Calculated properties

Compound; Symmetry; Theory; Calculated band gap [eV]; lab value
L10 VRh; -; r²SCAN; 0.0; -
CaBi6V4O20; #2; HSE; 4.0; -
Tl2ZnNiF6; #123; HSE; 4.5; -
AlMo4S8; F-43m; GW (G0W0@r²SCAN); 0.8; -
BaV2O6; #21; HSE; 4.3; -
Y3GaS2; #71; r²SCAN; 0.0; -
ordered CdSnSb1.5P0.5; #5; GW (G0W0@HSE06); 0.4; -
NaPd(SO4)2; #12; HSE; 2.0; -
Na3CeZr2Te6; #12; r²SCAN+rVV10; 0.0; -
Li2MnVF6; #146; r²SCAN+U; 2.6; -
CsAmS4; #125; HSE; 1.3; -
CsLiThS3; #63; HSE; 3.7; -
FeRhS4; #14; HSE; 0.0; -
MnNpBr6; #148; HSE; 2.4; -
FrYCuS3; Cmcm; HSE; 0.8; -
LaPdBi; P63/mmc; HSE; 0.0; LaPdBi (F-43m): band gap = 0.05 eV (polycrystal, Arrhenius slope of high-temperature resistivity)
Cd2P2Se6; R-3; HSE; 2.1; band gap = 2.29 eV
Cs2UMo3O12; #13; HSE; 0.8; -
C11H18Cl2N4OPdS; #2; r²SCAN+rVV10; 3.4; -
ScCmO4; P4/mmm; r²SCAN; 0.0; -
FrZnF4; I4/mcm; HSE; 1.9; -
FrOs2O6; #227; r²SCAN; 0.0; -
Sr2Pd6Si; R-3m; HSE; 0.0; -
YbPtO3; #63; HSE; 0.7; -